- CdSe (cadmium selenide), thin film exposing the (10-10) face, about 11 Å thick: DFT (LDA) theoretical smallest direct gap 1.044 eV
- In2TeSe (R3m), sheet, 2 layers: PBEsol+D3 theoretical smallest direct gap 0.807 eV
- InAlO₃ (C2/m, No. 12), (100) facet, 18.9 Å film: PBE0@PBE theoretical smallest direct gap 4.929 eV
- ordered GeS₀.₅Se₀.₅ (P2₁/m, No. 11): HSE06@PBE theoretical smallest direct gap 1.692 eV [experiment: GeS0.5Se0.5 (alloy, Pnma): smallest direct gap 1.38 eV (polarised absorption and photoreflectance)]
- beta-tin(IV) nitride, (0001) facet, 3.4 Å film: HSEsol theoretical smallest direct gap 2.428 eV [experiment: bulk Sn3N4 (γ, spinel, Fd-3m): band gap 1.6 eV (direct, approximate)]
- zinc-blende ZnO, (110) facet, 8.2 Å film: PBE0@PBE theoretical smallest direct gap 3.558 eV [experiment: bulk ZnO (zinc blende, F-43m): band gap 3.27 eV]
- cubic boron phosphide, (110) facet, 12.8 Å film: DFT-HSE06 theoretical smallest direct gap 2.348 eV [experiment: BP (F-43m): smallest direct gap 4.25 eV (film, photo- and electroreflectance)]
- Hf₂SnS₆ (C2/m, No. 12), two-dimensional crystal, 2 layers: HSE06@PBE theoretical smallest direct gap 2.498 eV
- ordered Sb₂Se₂.₅S₀.₅ (Pmn2₁, No. 31), two-dimensional crystal, 1 layer: PBE+D3(BJ) theoretical smallest direct gap 0.954 eV
- hexagonal diamond silicon, (10-10) facet, 16.7 Å film, hydrogen-capped: DFT-PBE theoretical smallest direct gap 0.638 eV [experiment: bulk Si (diamond, Fd-3m): smallest direct gap 3.4 eV (approximate)]
- InSe (indium monoselenide) (R3m, No. 160): DFT (LDA) (remark: doubtful: the gap is so narrow that the bands may be crossed or inverted) theoretical smallest direct gap 0.141 eV [experiment: smallest direct gap 1.35 eV (rhombohedral)]
- ordered Cd₀.₇₅Zn₀.₂₅S₀.₅Se₀.₅ (Cm, No. 8), (010) facet, 10.3 Å film: DFT-HSE06 theoretical smallest direct gap 2.732 eV